When BiSbS3 (space group #160) is calculated with MACE-MPA-0+D3(BJ) (machine-learned potential), the volume is 24.8 Å³ per atom.

When zinc-blende GaN (space group F-43m) (+1% uniaxial strain along [111]) is calculated with MACE-MPA-0 (machine-learned potential), the volume is 11.8 Å³ per atom. In experiments on unstrained GaN (P63mc), the volume is 11.52 Å³/atom (diffraction).

When Ga2SeS (space group #187) (-2% uniaxial deformation along [1-100]) is calculated with PBE+D3(BJ), the volume is 22.9 Å³ per atom.

We ran DFT-PBE on LaSi2 (space group #191) and found that its volume is 21.9 Å³ per atom.

We ran SCAN on diamond cubic Si (space group #227) and found that its volume is 20.0 Å³ per atom. As measured, it has a volume of 20.02 Å³/atom (298 K, diffraction).

When TiVSi4 (space group F222) is calculated with DFT-PBEsol, the volume is 13.1 Å³ per atom.

When MnS (space group P63/mmc) is calculated with DFT (LDA) (remark: not the ground state; doubtful: it relaxed to a cell whose proportions differ from the given one's by over 8%), the volume is 12.1 Å³ per atom. When MnS (F-43m) is measured, the volume is 21.95 Å³/atom (diffraction).

When ScYSi2O7 (space group #5) (C2 ordering, 100% unlike pairs) is calculated with DFT-r2SCAN, the volume is 12.2 Å³ per atom.

We ran PET-OMat-S (machine-learned potential) on Li2NaTlCl6 (space group #25) (under 4.5 GPa) and found that its volume is 20.9 Å³ per atom.

We ran PW91 on AlGaP2 (space group #115) ((110) plane strained biaxially by +2.4%) and found that its volume is 21.4 Å³ per atom.

When InBNP (space group Cm) is calculated with PBE+D3(BJ), the volume is 16.1 Å³ per atom.

We ran rev-vdW-DF2 on Pb8C7Ge (space group P3m1) (at 2 GPa) and found that its volume is 19.8 Å³ per atom.

When Zn4SeS3 (space group #215) is calculated with DFT (LDA), the volume is 19.8 Å³ per atom.

When Mn2P (space group P-62m) (no spin) is calculated with RPBE, the volume is 11.2 Å³ per atom. When Mn2P (P-62m) is measured, the volume is 12.26 Å³/atom (diffraction).

We ran PET-OMAD-S (machine-learned potential) on ZrSiC2 (space group #156) and found that its volume is 13.2 Å³ per atom.

We ran DFT (LDA) on CuAu-I AlGaAs2 and found that its volume is 22.2 Å³ per atom.

When PbSnTe2 (space group Pmm2) is calculated with DFT-r2SCAN, the volume is 34.1 Å³ per atom.

When Al2NP (space group R3m) (+0.8% uniaxial strain along [1-100]) is calculated with PET-OMat-S (machine-learned potential), the volume is 15.3 Å³ per atom.

When Al3Ta3N8 (space group P-6) is calculated with DFT (LDA), the volume is 13.5 Å³ per atom.

When TaAlSe4 (space group #187) (under 1 GPa) is calculated with PBE+D3(BJ), the volume is 20.4 Å³ per atom.

When ZnHgS2 (space group #186) (under 4.5 GPa) is calculated with Stillinger-Weber (force field), the volume is 21.3 Å³ per atom.

When Sn5MgO6 (space group #8) (+2.4% uniaxial deformation along [010]) is calculated with DFT-r2SCAN, the volume is 17.7 Å³ per atom.

When BC8 C ((110) plane strained biaxially by +1.2%) is calculated with DFT-r2SCAN, the volume is 5.7 Å³ per atom. Experimentally, unstrained C (Fd-3m) has a volume of 5.67 Å³/atom (303 K, diffraction).

We ran MACE-MPA-0 (machine-learned potential) on CrAgO2 (space group #12) ((100) plane strained biaxially by -3%) and found that its volume is 12.3 Å³ per atom. As measured, unstrained CrAgO2 (R-3m) has a volume of 11.90 Å³/atom (diffraction).

We ran MACE-MPA-0 (machine-learned potential) on TlCl (space group #221) and found that its volume is 29.5 Å³ per atom. In experiments on it, the volume is 29.68 Å³/atom (diffraction).

We ran PET-OMAD-S (machine-learned potential) on In3Co (space group #136) ((001) plane strained biaxially by -0.75%) and found that its volume is 20.0 Å³ per atom. When unstrained In3Co (P42/mnm) is measured, the volume is 20.70 Å³/atom (diffraction).

When AgNb (space group #129) is calculated with DFT-PBEsol, the volume is 17.3 Å³ per atom.

When In4PN3 (space group P-43m) is calculated with MACE-MPA-0 (machine-learned potential), the volume is 18.0 Å³ per atom.

When MoNb5N6 (space group #38) (-2% uniaxial deformation along [010]) is calculated with PET-OMAD-S (machine-learned potential), the volume is 10.2 Å³ per atom.

We ran DFT-r2SCAN on WTa3N2 (space group Imm2) and found that its volume is 12.9 Å³ per atom.

We ran PET-MAD-S 1.6+D3(BJ) (machine-learned potential) on Bi2Sb2S3Te3 (space group Cm) (+1.5% uniaxial strain along [010]) and found that its volume is 29.7 Å³ per atom.

We ran PET-OMat-S (machine-learned potential) on Cs2Ge2Cl3Br3 (space group #99) and found that its volume is 34.3 Å³ per atom.